DFT results

| crystal | space group | case | observed | functional | remark | result |
|---|---|---|---|---|---|---|
| TlNiInF<sub>6</sub> | P312 | with the lattice vectors of TlNiGaF<sub>6</sub> | - | CHGNet 0.3.0 (machine-learned potential) | - | G<sub>VRH</sub> 6.79 GPa; Young's modulus E in the Hill approximation 19.09 GPa; C11 61.00 GPa; C12 43.03 GPa; C13 27.04 GPa; C33 30.13 GPa |
| Ag2CuSnSe4 | #82 | - | - | DFT (r2SCAN) | - | cell volume per atom 25.5 Å3/atom |
| SbPOCl<sub>8</sub> | Pnma | 1.5 GPa | - | r2SCAN+D3(BJ) | without LO-TO splitting | highest phonon wavenumber at q = 0 (without LO–TO splitting) 1149 cm^-1 |
| Mg<sub>2</sub>LaTaO<sub>6</sub> | R-3 | 10 GPa | - | HSE06+BSE | doubtful | binding energy of the lowest Q = 0 exciton 0.976 eV; lowest bright exciton energy 5.189 eV; strong-absorption onset (α = 10 μm⁻¹) 5.040 eV; reflectance R at λ = 589 nm 12.62 %; n at 589 nm 2.102 |
| Sn<sub>3</sub>Ga | Pm-3m | with the lattice vectors of Cu<sub>3</sub>Ga | - | AM05 | - | calculated energy gap 0.00 eV |
| Mn<sub>3</sub>Sb | Cmcm | - | - | DFT (PBEsol) | doubtful: it relaxed to a cell whose proportions differ from the given one's by over 8% | E<sub>f</sub> 0.01 eV/atom |
| Ti<sub>2</sub>NbMoS<sub>8</sub> | Pmm2 | +1% axial strain in the [100] direction | - | rev-vdW-DF2 | - | cell volume per atom 18.8 Å3/atom |
| HgO | R3m | - | HgO (Imm2): volume = 16.13 Å³/atom (diffraction) | SevenNet-l3i5 (machine-learned potential) | - | cell volume per atom 18.2 Å3/atom |
| NiRhAl4 | Cmmm | - | - | PET-OMat-S (machine-learned potential) | - | lowest zone-center optical phonon frequency (negative if imaginary) -65.46 cm^-1 |
| FeCo<sub>3</sub>Au<sub>3</sub> | Cm | - | - | DFT (PBEsol) | - | length of lattice vector a 11.18 Å; lattice parameter b 2.742 Å; c lattice constant 6.596 Å; volumetric mass density 14.40 g/cm3; nearest-neighbor distance averaged over all atoms 2.489 Å; β (conventional cell) 110.1 degrees |
| Co<sub>6</sub>AlGa | P4/mmm | biaxially strained by +1.5% in the (110) plane, cell otherwise fixed | - | DFT (r2SCAN) | - | average DOS within approximately ±0.2 eV of the Fermi level 0.584 states/eV per atom; electron spin polarization in an energy window around E<sub>F</sub> -44.63 %; highest spin moment of any atom 1.767 Bohr magnetons |
| ZrSeHBr | R3m | - | - | rev-vdW-DF2 | - | average electron effective mass 0.72 m_e |
| Hf<sub>2</sub>FeIr<sub>3</sub> | Cmmm | - | - | N12 | - | magnetic moment 0.32 Bohr magnetons per atom |
| S | P-1 | 1.5 GPa | S (Fddd) at ambient pressure: band gap = 2.6 eV (300 K) | r2SCAN+D3(BJ) | - | calculated energy gap 2.35 eV |
| Ba<sub>2</sub>La<sub>2</sub>S<sub>5</sub> | Ima2 | - | - | hybrid DFT (HSE06) | - | calculated direct gap E<sub>g</sub>,dir 3.071 eV |
| Zr<sub>3</sub>TiSb<sub>4</sub> | P3m1 | - | - | DFT (PBEsol) | - | average DOS within approximately ±0.2 eV of the Fermi level 0.437 states/eV per atom; G<sub>VRH</sub> 48.14 GPa; Young's modulus E in the Hill approximation 124.7 GPa; C11 134.0 GPa; C12 75.94 GPa; C13 86.61 GPa |